Simulation summary

DFT-r2SCAN predicts that the (001) surface of Sc2CoGa in P4/mmm (remark: on the Sc side of (001), C next to Sc, H to Co and Sc) has an energy of CH4's fragments side by side in r2SCAN of -0.77 eV. r2SCAN+rVV10 gives Ti4Sb2Se3S8 in P-1 a volume of 23.9 Å³/atom. DFT-r2SCAN gives CoPt in P4/nmm a largest atomic moment of 2.13 μB, a magnetisation of 1.02 T, a size of the spin polarisation at Fermi level of 63 % and a lead of parallel spins over the best other order of 18.8 meV per magnetic atom. Experiment gives CoPt (CuAuI type, P4/mmm) an ordered moment of 1.6 μB (for Co, ordered). Experiment gives CoPt (L1_0, P4/mmm) a saturation magnetisation of 0.99 T (298 K). DFT-r2SCAN gives AlTi4N3 MAX phase a volume of 11.2 Å³/atom. In the lab, it shows a volume of 11.33 Å³/atom (diffraction). DFT-PBEsol gives Pr2PdTiO7 in Imma a bulk modulus of 189 GPa. DFT-r2SCAN gives CsKSr2Mg8Al6Si2N16 in P2/m a volume of 12.5 Å³/atom. DFT-r2SCAN gives the (010) surface of Ti2BO in Cmcm a work function of 2.09 eV. DFT-r2SCAN predicts that Ta3Ru in P4/nmm has a calculated band gap of 0.00 eV. r2SCAN+rVV10 predicts that interstitial H in CdSn4Te5 in I4/m has a binding energy of one added H atom of -1.17 eV, a volume that one added H atom takes up of 12.0 Å³ and a change of the cell's net moment with one H atom added of 0.00 μB. r2SCAN+rVV10 predicts that Ac3P2S in Immm has a shear modulus of 44 GPa and a Young's modulus of 109 GPa. DFT-r2SCAN predicts that ScNbGe in P4/nmm has a density of 6.13 g/cm³, an energy above competing phases of -28 meV/atom, a cohesive energy of 5.50 eV/atom and a states at Fermi level of 0.45 per eV per atom. r2SCAN+rVV10 predicts that S6O17 in P1 has a hole self-trapping energy of 1.17 eV and a depth of the self-trapped hole's level of 2.55 eV. DFT-r2SCAN gives TaRh3Al2 in P4/mmm a density of 10.76 g/cm³, an energy above competing phases of -8 meV/atom, a cohesive energy of 6.22 eV/atom and a states at Fermi level of 0.29 per eV per atom. r2SCAN+U gives the (100) surface of Cu2NiTi3O8 in P4332 (on: cation) an adsorption energy of CO on a metal or metalloid ion of -0.91 eV. DFT-r2SCAN predicts that YRh2Si2 in I4/mmm has a bulk modulus of 165 GPa. r2SCAN+rVV10 gives CsZr8W60Bi8 in Cmmm a volume of 18.3 Å³/atom. DFT-r2SCAN predicts that the (100) surface of Ag12Ge6OS12 in P1 has a surface energy of 0.31 J/m2. r2SCAN+U gives CuMg4O5 in P-1 a formation energy of -2.57 eV/atom. DFT-HSE06 gives CuZnGeO4 in C2221 (remark: the magnetic order is undecided) a net magnetic moment of 0.14 μB/atom. DFT-PBEsol predicts that PrNiRhAs2 in P4/nmm (compare: mixture) (remark: 4f levels left out) has a volume in PBEsol of 16.93 Å³ per atom and a formation energy in PBEsol of -0.939 eV per atom. r2SCAN+rVV10 gives Li2ThI6 in P-31m a shear modulus of 11 GPa and a Young's modulus of 28 GPa. DFT-r2SCAN gives ThFeAl in P-62m a largest atomic moment of 2.39 μB, a magnetisation of 0.00 T, a size of the spin polarisation at Fermi level of 0.00 % and a lead of parallel spins over the best other order of -93 meV per magnetic atom. DFT-HSE06 predicts that Ga3Al5O12 in C2/m has a volume of 9.6 Å³/atom. DFT-r2SCAN gives TiNb2O3 in P4/mmm a density of 6.47 g/cm³, an energy above competing phases of 20 meV/atom, a cohesive energy of 6.75 eV/atom and a states at Fermi level of 0.20 per eV per atom. r2SCAN+rVV10 gives TaSe2 in P-62c (remark: the magnetic order is undecided) a net magnetic moment of 0.24 μB/atom. r2SCAN+rVV10 predicts that the (120) surface of B5AsP4 in I-4 has a surface energy of 2.20 J/m2. DFT-r2SCAN gives Nb5Re3 in Im-3m a density of 12.81 g/cm³, an energy above competing phases of -1 meV/atom, a cohesive energy of 7.16 eV/atom and a states at Fermi level of 0.41 per eV per atom. DFT-r2SCAN gives Cu2NiAl in P4mm a formation energy of -0.28 eV/atom. DFT-HSE06 predicts that VO(AsO4) in Cc has a calculated least direct gap of 3.70 eV and a calculated band gap with spin-orbit coupling of 3.66 eV. r2SCAN+U predicts that v(V)^{×} in Mg3V2O5 in C2/m (vanadium-rich environment) has a formation energy of 1.06 eV. r2SCAN+rVV10 predicts that K3Sr16Sm5As2S22 in C2/m (remark: 4f moments left out) has a net magnetic moment of 0.00 μB/atom. DFT-r2SCAN predicts that Sr7Ga2Te8 in R-3m has a shear modulus of 14 GPa and a Young's modulus of 37 GPa.